First-principles data

## CaCoNi2Ga4 [R-3m, no. 166], under biaxial strain of +0.75% in the (10-10) plane
MACE-MPA-0 (machine-learned potential) results
energy difference ΔE with respect to the unstrained lattice: 0.703 meV per atom
average in-plane stress (σ_xx + σ_yy)/2 (tensile > 0): 0.935 GPa

## Fe3Cu [Pm-3m, no. 221]
PBEsol results
V/N: 11 Å^3/atom

## YUO4 [P4/mmm], +2.4% biaxial strain in the (001) plane
PBEsol results
unit-cell edge length a: 3.825 Å
unit cell dimension c: 5.244 Å
calculated density: 8.463 g/cc
average nearest-neighbour interatomic distance: 2.297 Å
smallest first-neighbour distance of yttrium: 2.352 Å
longest Y bond length in the first coordination shell: 2.352 Å

## Ge2TeSe6 [P-31m]
LAK results
remark: doubtful: it includes the strain energy of another functional's geometry
E_f: 0.0 eV atom⁻¹

## Ti2CoNi [I4/mmm, no. 139]
LDA results
mean density of states in a window of roughly ±0.2 eV centred on E_F: 1.292 states/eV per atom

## Sn2SSe [R3m], on the lattice of Ge2SSe
rVV10 results
B_0: 49 GPa

## CuAl3P2Te2 [P-4m2, no. 115]
HSE06 results
calculated density: 4.026 g/cc
average nearest-neighbour interatomic distance: 2.465 Å
unit-cell edge length a: 4.038 Å
unit cell dimension c: 11.68 Å
⟨d_NN⟩ (Te site, 4-fold coordination): 2.582 Å

## Ruddlesden-Popper dibarium stannate [I4/mmm, no. 139], uniaxial [110] strain of +2%
TASK results
strong-absorption onset (α = 10 μm⁻¹): 5.405 eV
R at 589 nm: 9.327 %
index of refraction at 589 nm: 1.879
k at 589 nm: 0.000
index of refraction at 193 nm: 2.246
k at 193 nm: 0.324

## In2Ga5Sb7 [R3m, no. 160]
PET-OMat-S+D3(BJ) (machine-learned potential) results
remark: without LO-TO splitting
highest phonon wavenumber at q = 0 (without LO–TO splitting): 220 1/cm

## Eu6Ir2N6O [R-3]
PBE+U results
largest atomic spin magnetic moment: 6.680 μB

## Ta2V3Rh [R-3m, no. 166]
PBEsol results
remark: without LO-TO splitting
highest phonon wavenumber at q = 0 (without LO–TO splitting): 391 1/cm

## ordered Fe2CoSn0.25Ge0.75 [P-43m, no. 215]
HISS results
net spin moment: 1.9 μB per atom

## beta1-Cu3Al, under biaxial strain of -1.5% in the (110) plane
SCAN+rVV10 results
V/N: 12 Å^3/atom

## B-ditantalum pentoxide [C2/c, no. 15], uniaxial [100] strain of -4.5%, laterally clamped
evGW@r2SCAN results
theoretical minimum direct band gap: 5.764 eV
lab value: unstrained Ta2O5 (Amm2): band gap = 4.0 eV (powder, diffuse reflectance)

## Y2C3N6 [C2/m, no. 12]
vdW-DF3-opt1 results
remark: doubtful: it includes the strain energy of another functional's geometry
E_f: -0.9 eV atom⁻¹

## chalcopyrite lithium selenoindate
r²SCAN results
theoretical minimum direct band gap: 2.136 eV
lab value: LiInSe2 (Pna21): band gap = 2.86 eV

## Nb3VS10 [Pm, no. 6]
PET-MAD-S 1.6+D3(BJ) (machine-learned potential) results
V/N: 27 Å^3/atom

## ZrTaV4 [I-4m2, no. 119]
HSE06 results
theoretical energy gap: 0.0 eV

## SnI2O3S2 [P3_121, no. 152]
r2SCAN+D3(BJ) results
E_f: -0.7 eV atom⁻¹

## Nb3Ru6AlAg2 [Immm, no. 71]
rev-vdW-DF2 results
remark: doubtful: it includes the strain energy of another functional's geometry
E_f: -0.1 eV atom⁻¹

## Mo2RhCo [P4/mmm, no. 123]
BLYP results
remark: doubtful: it includes the strain energy of another functional's geometry
E_f: 0.0 eV atom⁻¹

## B7P3As2Sb2 [R3m]
HSE06 results
theoretical minimum direct band gap: 1.885 eV

## TiMnPtAl [F-43m, no. 216]
rSCAN results
theoretical energy gap: 0.4 eV

## YAg2Pb2 [I4/mmm, no. 139]
r²SCAN results
C33: 86.75 GPa
C44: 9.43 GPa
Poisson's ratio (Voigt–Reuss–Hill average): 0.411
longitudinal wave velocity of the polycrystalline aggregate: 2.881 km s⁻¹
S-wave velocity of the polycrystalline material: 1.119 km s⁻¹
Debye temperature derived from elastic moduli: 128.7 K

## Li2AgAuAs4 [P1, no. 1]
PBEsol0 results
V/N: 20 Å^3/atom

## Li10SiP2Se12 [P4_2mc, no. 105], uniaxial [100] strain of +0.5%
r²SCAN results
electron effective mass: 0.48 m₀

## lanthanum yttriate [R-3, no. 148], R-3 atomic arrangement with 56% mixed pairs
PBEsol results
remark: doubtful: a label or description may not fit the structure that was computed
energy per atom referenced to the R-3-ordered phase with 61% unlike pairs: -7.952 meV per atom

## PuPt [R-3m, no. 166]
HLE17 results
remark: not the ground state
mean density of states in a window of roughly ±0.2 eV centred on E_F: 1.320 states/eV per atom
average v_F: 2.945 10⁵ m/s
spin polarization ratio near the Fermi energy: 73.33 %
largest atomic spin magnetic moment: 6.598 μB

## Mn2Ta5 [I4/mmm, no. 139]
MGGAC results
mean density of states in a window of roughly ±0.2 eV centred on E_F: 0.949 states/eV per atom
spin polarization ratio near the Fermi energy: -9.51 %
largest atomic spin magnetic moment: 3.556 μB

## ZrTa2Al4 [I4/mmm, no. 139]
SevenNet-0 (machine-learned potential) results
minimum optical phonon frequency ω_min at the Γ point (imaginary modes negative): 26.93 1/cm

## antimony(V) chloride [P6_3/mmc, no. 194], at a pressure of 1 GPa
r2SCAN+D4 results
electron effective mass: 0.38 m₀

## ThZrTiO6 [Cm, no. 8], uniaxial [100] strain of -1.6%
HSE06 results
remark: doubtful
harmonic mean of the directional hole effective masses: 1.578 m₀